First-principles data

Formula & Space group & System & Method & Atomic volume [Å³ per atom] & experiment \\
\hline
Al$_2$CuFe$_8$Dy & #141 & - & DFT (PBE) & 14 & - \\
TiRuTe & F$\bar{4}$3m, no. 216 & - & PET-OMAD-S (machine-learned potential) & 19 & - \\
LuSi2NbO8 & I-4m2 & +3% biaxial strain in the (001) plane & DFT (PBE) & 12 & - \\
Rb$_{2}$Cs$_{2}$PCl & R$\bar{3}$m, no. 166 & - & DFT (PBE) & 48 & - \\
PbIrPAs & P3m1 & -2% biaxial strain in the (0001) plane & PET-OMat-S (machine-learned potential) & 24 & - \\
ordered Si$_{0.5}$Ge$_{0.5}$ & Cm, no. 8 & - & DFT (PBE) & 22 & - \\
GeSi3O8 & C2 & +0.8% uniaxial strain along [010] & DFT (PBEsol) & 15 & - \\
PbGe & F$\bar{4}$3m, no. 216 & at p = 4 GPa & PET-OMat-S (machine-learned potential) & 31 & - \\
BC8 Ge & - & (110) in-plane biaxial strain of +3% & DFT (PBE) & 23 & unstrained Ge (Fd-3m): volume 22.63 Å³/atom (diffraction) \\
PbBi$_{2}$TiO$_{6}$ & R32, no. 155 & at p = 6 GPa & SevenNet-0 (machine-learned potential) & 15 & - \\
VRuS$_{4}$ & P2$_{1}$/c, no. 14 & at p = 5 GPa & DFT (PBEsol) & 15 & - \\
WSe$_{3}$ & P4/nmm, no. 129 & - & MS2 & 35 & - \\